| Formula | Symmetry | Case | lab value | Method | Remark | Result |
|---|---|---|---|---|---|---|
| Al3BN2P2 | P3m1 | - | - | SevenNet-l3i5 (machine-learned potential) | - | formation energy per atom -0.71 eV/atom |
| AlInPSb | P-4m2 | - | - | PET-OMAD-S (machine-learned potential) | - | formation energy per atom -0.18 eV/atom |
| WMoBa2O6 | Fm-3m | - | - | DFT-r2SCAN | - | lattice parameter a 8.153 Å; ρ 7.972 g/cm^3; average nearest-neighbor distance 2.168 Å |
| PtAlIn | P4/nmm | +2.25% uniaxial strain along [100], other dimensions held | - | r2SCAN-L | - | average DOS within approximately ±0.2 eV of the Fermi level 0.397 states/eV per atom; E_strained − E_unstrained 4.342 meV per atom; stress along the uniaxial loading direction (positive for tension) 3.364 GPa |
| LaPt4AuGa2 | R-3m | - | - | DFT-r2SCAN | - | ρ 14.02 g/cm^3; average nearest-neighbor distance 2.659 Å; lattice parameter a 4.256 Å; cell parameter along the c axis 28.44 Å; ⟨d⟩ from the Au site to its 8 NNs 2.794 Å |
| AuIn3As2Se2 | P-4m2 | - | - | PBE0 | doubtful: the k-mesh, or the interpolation on it, may be too coarse | calculated E_gap 0.75 eV |
| NbLi3SeTe3 | R3m | - | - | MGGAC | - | harmonic mean of the directional hole effective masses 1.104 m_0 |
| Au7Si | Fm-3m | - | - | DFT-PBEsol | - | average DOS within approximately ±0.2 eV of the Fermi level 0.295 states/eV per atom |
| CdAl5 | Pmma | - | - | DFT-HSE06 | doubtful: the k-mesh, or the interpolation on it, may be too coarse | average DOS within approximately ±0.4 eV of the Fermi level 0.327 states/eV per atom |
| Li3NbS2Se2 | Cmm2 | +0.8% biaxial strain in the (100) plane | - | DFT-r2SCAN | - | E_strained − E_unstrained 0.191 meV per atom; mean in-plane stress σ_∥ (positive = tensile) 0.187 GPa |
| ZnPt2Sc | P4/mmm | - | - | DFT-HSE06 | - | calculated E_gap 0.00 eV |
| MnPt3O6 | Cmmm | - | - | MACE-MPA-0 (machine-learned potential) | not the ground state | mean atomic volume 11.8 A^3/atom |
| In7As4Sb3 | R3 | - | - | SevenNet-l3i5 (machine-learned potential) | - | mean atomic volume 32.5 A^3/atom |
| Al3GaInSb5 | R3m | - | - | DFT-HSE06 | - | calculated minimum vertical band gap 0.944 eV |
| Pb2HgSnSe2S2 | Pm | - | - | DFT-HSE06 | - | calculated E_gap 0.00 eV |
| Y2Ni2Ga3 | C2/m | - | - | MS-PBEl | - | average DOS within approximately ±0.2 eV of the Fermi level 0.701 states/eV per atom |
| WS2 | - | ultrathin sheet, biaxial in-plane strain ε = -0.5% | - | PET-OMat-S (machine-learned potential) | - | lowest zone-center optical phonon frequency (negative if imaginary) 288.3 cm^-1 |
| simple hexagonal Si | P6/mmm | starting from the Cmcm structure | Si (Fd-3m): volume 20.02 Å³/atom (300 K, diffraction) | DFT-HSE06 | - | mean atomic volume 14.7 A^3/atom |
| C16F8I2 | P21/c | at 4 GPa | C16F8I2 (P21/c) at ambient pressure: volume 15.33 Å³/atom (123 K, diffraction) | r2SCAN+D3(BJ)-ATM | - | mean atomic volume 12.6 A^3/atom |
| Bi2Sc2TeSe | P4mm | (100) plane strained biaxially by -1% | - | MS1 | - | average DOS within approximately ±0.2 eV of the Fermi level 0.159 states/eV per atom |
| CaFeOSe | P21 | - | CaFeOSe (Cmc21): ordered moment 3.52 μB (for Fe, 5 K, powder neutron diffraction) | WC | - | largest local spin magnetic moment μ_spin 3.334 μ_B |
| SnTa4C2Se | P-6m2 | - | - | DFT-r2SCAN | - | ρ 12.82 g/cm^3; average nearest-neighbor distance 2.364 Å; lattice parameter a 3.344 Å; cell parameter along the c axis 12.64 Å; ⟨d⟩ from the Ta site to its 3 NNs 2.202 Å |
| CrHf2Si6 | C222 | - | - | MACE-MPA-0 (machine-learned potential) | without LO-TO splitting | highest-frequency Γ mode without LO–TO splitting 383 cm^-1 |
| Mn2YBaO6 | P4/mmm | - | - | PBEsol+U | - | average DOS within approximately ±0.2 eV of the Fermi level 0.153 states/eV per atom; electron spin polarization in an energy window around E_F 49.92 %; largest local spin magnetic moment μ_spin 2.716 μ_B |
| MoBaS3 | Pm-3m | - | - | RPA@r2SCAN | - | formation energy per atom -1.32 eV/atom |
| NbGe2 | Pnma | - | - | DFT-HSE06 | - | mean atomic volume 16.8 A^3/atom |
| SrRh2SiGe | Fmm2 | Fmm2 order | - | DFT-HSE06 | doubtful: it includes the strain energy of another functional's geometry | E − E(I4mm ordering) -0.537 meV per atom |
| W2Ir3Co3 | P-6m2 | -0.75% biaxial strain in the (11-20) plane | - | DFT-PBEsol | - | lattice parameter a 5.330 Å; cell parameter along the c axis 4.153 Å; ρ 18.11 g/cm^3; average nearest-neighbor distance 2.580 Å; shortest Ir–X distance (X in the first shell) 2.581 Å; maximum first-shell bond length around iridium 2.769 Å |
| MoInO4 | Cmmm | - | - | MS2 | doubtful | conduction-band effective mass 1.30 m_0 |
| ThCuPO | P4/nmm | - | - | r2SCAN+SOC | - | average DOS within approximately ±0.2 eV of the Fermi level 0.034 states/eV per atom |
| CoFe6 | R-3m | - | - | DFT-HSE06 | doubtful: it includes the strain energy of another functional's geometry | formation energy per atom -0.04 eV/atom |
| C12H14Cl4N4O2Pt | P-1 | at 4.5 GPa | - | r2SCAN+D3(BJ) | - | maximum first-shell bond length around nitrogen 1.027 Å; volumetric change -15.04 % |